{"compound": "tetragonal Ba3InSe4Cl", "space_group": "I4/mcm, no. 140", "method": "r2SCAN+rVV10", "remark": "without LO-TO splitting", "highest Γ-point phonon frequency [cm⁻¹]": 243}
{"compound": "triclinic Cd2B2O5", "space_group": "P-1, no. 2", "method": "DFT-r2SCAN", "remark": "without LO-TO splitting", "highest Γ-point phonon frequency [cm⁻¹]": 1418}
{"compound": "tetragonal LuThO3I", "space_group": "P4/nmm, no. 129", "method": "r2SCAN+rVV10", "remark": "without LO-TO splitting", "highest Γ-point phonon frequency [cm⁻¹]": 593}
{"compound": "orthorhombic kappa-Ga2O3", "method": "DFT-r2SCAN", "remark": "without LO-TO splitting", "highest Γ-point phonon frequency [cm⁻¹]": 776, "lab value": "Ga2O3 (orthorhombic kappa (epsilon), Pna21): highest zone-centre phonon = 782.3 cm⁻¹ (film, 293 K, polarized micro-Raman)"}
{"compound": "ZnGeCl4", "space_group": "P21/c", "method": "r2SCAN+D4", "remark": "without LO-TO splitting", "highest Γ-point phonon frequency [cm⁻¹]": 314}
{"compound": "triclinic V2O5", "space_group": "P1, no. 1", "method": "DFT-r2SCAN", "remark": "without LO-TO splitting", "highest Γ-point phonon frequency [cm⁻¹]": 1081, "lab value": "V2O5 (Pmmn): highest zone-centre phonon = 992 cm⁻¹ (Raman spectroscopy)"}
{"compound": "Na2LiPS4", "space_group": "I-42m", "method": "r2SCAN+rVV10", "remark": "without LO-TO splitting", "highest Γ-point phonon frequency [cm⁻¹]": 537}
{"compound": "hexagonal BaGa12O19", "space_group": "P63mc, no. 186", "method": "DFT-r2SCAN", "remark": "without LO-TO splitting", "highest Γ-point phonon frequency [cm⁻¹]": 753}
{"compound": "Y2O3", "space_group": "R-3c", "method": "DFT-r2SCAN", "remark": "without LO-TO splitting", "highest Γ-point phonon frequency [cm⁻¹]": 586, "lab value": "Y2O3 (Ia-3): highest zone-centre phonon = 592 cm⁻¹ (powder, Raman)"}
{"compound": "strontiofluorite (SrF2)", "method": "DFT-r2SCAN", "remark": "without LO-TO splitting", "highest Γ-point phonon frequency [cm⁻¹]": 289, "lab value": "highest zone-centre phonon = 383 cm⁻¹ (fluorite, 300 K)"}
{"compound": "orthorhombic Na5(HPO4)(PO4)", "space_group": "Pmn21, no. 31", "method": "DFT-r2SCAN", "remark": "without LO-TO splitting", "highest Γ-point phonon frequency [cm⁻¹]": 3458}
{"compound": "Cs2PbClF3", "space_group": "I4mm", "method": "r2SCAN+rVV10", "remark": "without LO-TO splitting", "highest Γ-point phonon frequency [cm⁻¹]": 301}